DFT results

Q: What does DFT (LDA) give for Ge substituting for Si (10-fold site) in RuPdSi4 (space group R-3m) (1 in 16)?
A: The DOS near E_F (about ±0.4 eV) is 0.368 states/eV per atom.

Q: What does DFT-PBEsol give for a (010) slab of Al2 In3 P4 Sb1 (space group No. 8) (6.2 Å thick film)?
A: The surface energy σ is 0.72 J/m^2.

Task: estimate the DFT-PBEsol result for the point defect Ta_{Ti} in strontium titanium trioxide (space group No. 123) (biaxial ε_∥ = -0.75% on (001), doping level 1/8).
Answer: substitutional energy 0.68 eV

Q: What does DFT-PBEsol give for Al1 As1 In3 P3 (space group No. 39)?
A: The ΔH_f is -0.29 eV/atom.

Q: What does DFT-r2SCAN give for fcc copper?
A: The cell parameter a is 3.582 Å.
In experiments on it, a = 3.615 Å (fcc).

Task: estimate the HSE06@PBE result for wurtzite GaAs (space group P63mc).
Answer: calculated E_g (direct) 0.748 eV
When GaAs (sphalerite, F-43m) is measured, the band gap is 1.42 eV (298 K).

Task: estimate the HSE06@PBE result for a (100) slab of t-hafnium(IV) oxide (5.3 Å thick film).
Answer: calculated E_g (direct) 4.130 eV
As measured, bulk HfO2 (phase not stated) has a smallest direct gap of 5.9 eV.

Task: estimate the PET-OMat-S (machine-learned potential) result for the (11-20) surface of YAlO3 (space group R-3c) (5.3 Å film).
Answer: surface energy σ 1.11 J/m^2

Task: estimate the LDA (VWN) result for titanium disulphide (space group No. 164) (remark: doubtful).
Answer: DOS near E_F (about ±0.2 eV) 0.206 states/eV per atom

Q: What does DFT (LDA) give for a sheet of InSe (space group R3m) (1 layer)?
A: The IP is 6.22 eV.

Q: What does DFT-PBE give for orthorhombic nickel monosilicide (space group No. 62)?
A: The V/N is 12.3 Å³/atom.
In experiments on NiSi (Pnma), the volume is 12.15 Å³/atom (diffraction).

Q: What does DFT-PBE give for the (110) surface of FeCu (space group P4/mmm) (7.0 Å film)?
A: The DOS near E_F (about ±0.2 eV) is 0.794 states/eV per atom, the spin polarization near E_F is -69.25 % and the highest spin moment of any atom is 3.006 Bohr magnetons.

Q: What does DFT-PBE give for a (110) slab of Cr1 N2 Ti1 (space group No. 123) (6.2 Å thick film)?
A: The workfunction is 3.34 eV.

Task: estimate the DFT-PBEsol result for a (001) slab of Ba1 N2 Si1 (space group No. 64) (3.8 Å thick film).
Answer: IP 2.90 eV

Task: estimate the r2SCAN+rVV10 result for B2 Co1 Ir5 Mg2 (space group No. 127).
Answer: DOS near E_F (about ±0.4 eV) 0.407 states/eV per atom, spin polarization near E_F -26.69 % and highest spin moment of any atom 2.245 Bohr magnetons

Task: estimate the PBE+D3(BJ) result for ordered Mg0.5Cd0.5Cl2 (space group No. 12).
Answer: calculated E_g (direct) 4.068 eV